First-principles data

NaMgBO₃ [C2/c, #15], uniaxial strain ∥ [100]: -0.5% by PBE => lowest optical phonon at the zone centre (negative if imaginary) 58.79 cm⁻¹, mean electronic relative permittivity 2.707, long-wavelength refractive index (mean over directions) 1.645
potassium aluminum hydride [I4̄m2, #119] by HSE06@PBE => calculated band gap 4.73 eV
Ba2BiTaO6 [R-3], -1% biaxial strain in the (0001) plane by r2SCAN => mean electron effective mass 0.50 m_e
Li₄SbTaO₆ [C2, #5] by PBE0@PBE => calculated smallest direct gap 5.030 eV
WMo₅ [C2/m, #12], ε_biax = +3% in the (100) plane by PBEsol => calculated band gap 0.00 eV
Sn2SSe [Pmn21], +1% uniaxial strain along [001] by vdW-DF-C09 => mean electron effective mass 0.19 m_e
GaCrP [P6̄2m, #189] by PET-OMat-S (machine-learned potential) => shear modulus (Hill average) 44.83 GPa, Young's modulus (Hill average) 122.0 GPa, elastic constant C11 216.6 GPa, elastic constant C12 146.6 GPa, elastic constant C13 84.63 GPa, elastic constant C33 251.2 GPa
Gd₃AsO₇ [C222₁, #20] by PBE+U => formation energy -3.25 eV/atom
AuLi2AsS4 [P-42m] by LDA => volume 19.8 Å³/atom
Ta₃VO₁₀ [Pm, #6] by PBE => volume 13.7 Å³/atom
GeSiN₂O [Cm, #8], uniaxial strain ∥ [010]: +1% by MACE-MPA-0 (machine-learned potential) => volume 13.2 Å³/atom
tellurium-I, biaxially strained by +3.6% in the (0001) plane, cell otherwise fixed by LDA (remark: without LO-TO splitting) => highest zone-center phonon frequency 127 cm-1; vs experimental value: unstrained Te (P3221): highest zone-centre phonon = 142 cm⁻¹ (Raman)